At the PET-OMat-S (machine-learned potential) level, BaSr2Nb3O9 [P4/mmm, #123] ((110) biaxial strain, ε = +2.4%) shows a volume of 14 Å³/atom.
According to DFT-PBEsol, tetragonal perovskite PbTiO3 has a volume of 13 Å³/atom. Experiment gives PbTiO3 (P4mm) a volume of 12.63 Å³/atom (diffraction).
At the MEAM (force field) level, CrFe2 [Fmmm] shows a volume of 12 Å³/atom.
At the DFT-PBEsol level, ZrN [P6_3/mmc, #194] shows a volume of 12 Å³/atom. In experiments on ZrN (Fm-3m), the volume is 11.99 Å³/atom (diffraction).
According to DFT-PBE, BaHfS3 [P3m1, #156] has a volume of 26 Å³/atom.
According to GFN1-xTB (tight binding), W2MoReS8 [Pmm2] (remark: doubtful: it relaxed to a cell whose proportions differ from the given one's by over 8%) has a volume of 17 Å³/atom.
According to DFT-PBE, Hf2W3N5 [P-6m2, #187] has a volume of 11 Å³/atom.
According to DFT-PBE, CsCl-type LiAg has a volume of 16 Å³/atom. Measurements on it find a volume of 15.90 Å³/atom (diffraction).